DFT results

We ran DFT (r2SCAN) on the (120) surface of Pt2HgSb (Pbcm) and found that its E_vac − E_F is 4.7 eV. When AcPb3 (Cmcm) is calculated with DFT (r2SCAN), the atomic volume is 34 A^3/atom. When Al(SeO4)F (C2/c, #15) is calculated with DFT (r2SCAN), the effective mass of electrons is 0.58 mₑ. When Mg2Cd2InAsSe4 (R3m) (bands: hse06, direction: fastest, kelvin: 300, field: 100, length: 50) is calculated with ensemble Monte Carlo (on r²SCAN's valleys corrected by HSE06), the mean electron velocity over the first 50 nm of travel (E = 100 kV/cm) is 3.84 10⁷ cm/s and the μ_e along the field (Monte Carlo) is 1400 cm² V⁻¹ s⁻¹. We ran DFT (r2SCAN) on Ca3Y2C10 (C2/m, #12) and found that its atomic volume is 15 A^3/atom. When HgCdS2 (P-4m2) (temperature: 300) is calculated with r²SCAN+rVV10, the maximum directional lattice thermal conductivity at 300 K from the Boltzmann transport equation with r2SCAN is 1.13 W/(m·K), the average lattice thermal conductivity κ_L at 300 K without isotope scattering (Boltzmann transport equation, r2SCAN) is 0.97 W/(m·K), the 4-phonon to total scattering rate ratio τ_4ph⁻¹/τ_tot⁻¹ for heat-carrying modes at 300 K (r2SCAN with dispersion correction) is 45 %, the phonon MFP at 50% of cumulative κ_L at 300 K from the Boltzmann transport equation with r2SCAN is 5.5 nm, the BTE-calculated LTC along the a axis at 300 K using r2SCAN is 1.13 W/(m·K) and the lattice contribution to the thermal conductivity along b at 300 K (Boltzmann transport, r2SCAN meta-GGA) is 1.13 W/(m·K). We ran r²SCAN with the gap of HSE06, with independent particles on Be2Si3CN4 (I-4m2, #119) and found that its largest principal static electronic refractive index n(0) is 2.13 and its E_0 (Wemple-DiDomenico model) is 10.6 eV. We ran a fit to the RPA's screening (on r²SCAN's bands) on CuAl3SiAs4Te (P1, #1) and found that its inverse range of the dielectric screening is 1.19 Å⁻¹. When Mg2InN (P63/mmc) is calculated with DFT (r2SCAN), the net magnetic moment μ is 0.0 μB per atom. We ran DFT (r2SCAN) on Ba2PdO3 (Immm, #71) and found that its net magnetic moment μ is 0.0 μB per atom. When Ca4SbBr5 (Cmmm, #65) (temperature: 300, bands: hse06, carriers: holes, doping: 19) is calculated with perturbation theory (r²SCAN), the ε_∞ (AMSET input) is 4.0. We ran DFT (r2SCAN) on a (130) slab of C49 zirconium disilicide and found that its surface energy per unit area is 1.6 J/m^2. When HfTi3N5 (Cm, #8) is calculated with DFT (r2SCAN), the computed energy gap is 0.0 eV. When Ba3Al6Si2O16 (C2, #5) is calculated with DFT (r2SCAN), the energy above the convex hull of competing phases is 40 meV per atom. When TlCuCd2Sb2S6 (I-42m, #121) (temperature: 300) is calculated with Boltzmann equation in the hybrid HSE06, the mean phonon thermal conductivity at 300 K from Boltzmann transport with the HSE06 hybrid functional is 0.43 W/(m·K), the κ_L along the lowest-κ direction at 300 K (HSE06, BTE) is 0.40 W/(m·K), the κ_ph anisotropy ratio (max/min, 300 K, HSE06-BTE) is 1.17, the average frequency-normalised phonon broadening at 300 K at the HSE06 level is 4.5 % and the HSE06 coherence fraction κ_C/(κ_P + κ_C) at 300 K is 41 %. We ran DFT (PBEsol) on YCo2B2 (I4/mmm) and found that its atomic volume is 11 A^3/atom. As measured, it has a volume of 11.84 Å³/atom (diffraction). We ran r²SCAN+U on Zn2MnO3 (Cc) and found that its maximum atomic magnetic moment μ_max is 4.04 Bohr magnetons, its spontaneous magnetization is 0.00 T and its energy of the lowest non-ferromagnetic order relative to the ferromagnetic state is -36 meV per magnetic atom. We ran r²SCAN+U+rVV10 on AlMoF6 (R32, #155) and found that its incompressibility is 48 GPa. When CsLiS (P4/nmm) is calculated with DFT (r2SCAN), the ΔE_f is -1.4 eV per atom. We ran r²SCAN+rVV10 on the (102) surface of OF2 (Aea2) and found that its surface energy per unit area is 0.1 J/m^2. We ran r²SCAN+rVV10 on sodium rhenate(VII) (NaReO4) (I4_1/a, #88) and found that its atomic volume is 13 A^3/atom. We ran r²SCAN+rVV10 on the (110) surface of Ag3Sn2Si3P6 (I-43m) (remark: may be polar) and found that its surface energy per unit area is 1.0 J/m^2. When La2Mg14Ga3 (R-3m, #166) is calculated with DFT (r2SCAN), the mass per unit volume is 3.18 g/cc, the energy above the convex hull of competing phases is 39 meV per atom, the atomisation energy per atom is 2.31 eV per atom and the density of states at the Fermi energy is 0.32 per eV per atom. We ran DFT (r2SCAN) on MgHgSn2P4 (I-4, #82) and found that its electronic contribution to the dielectric constant from r2SCAN is 10.48.